chalcopyrite GaCuTe2, temperature: 300 by Boltzmann equation in the hybrid HSE06+D3 -> average lattice thermal conductivity at room temperature from the Boltzmann transport equation (HSE06) 13.94 W/m-K, HSE06 Boltzmann-transport lattice thermal conductivity κ_l along the poorest-conducting direction at room temperature 13.63 W/m-K, κ_ph anisotropy ratio (max/min, 300 K, HSE06-BTE) 1.07, HSE06-BTE average phonon linewidth normalized by frequency at room temperature 1.03 %, off-diagonal fraction κ_OD/κ_L at room temperature from phonon Boltzmann transport at the HSE06 level 1.01 %; vs experimental value: thermal conductivity 7.4 W/(m K) (300 K)
Ba2ZnTeO6 (Fm-3m), temperature: 300 by Boltzmann equation in the hybrid HSE06 -> average lattice thermal conductivity at room temperature from the Boltzmann transport equation (HSE06) 3.76 W/m-K, HSE06 Boltzmann-transport lattice thermal conductivity κ_l along the poorest-conducting direction at room temperature 3.76 W/m-K, κ_ph anisotropy ratio (max/min, 300 K, HSE06-BTE) 1.00, HSE06-BTE average phonon linewidth normalized by frequency at room temperature 2.42 %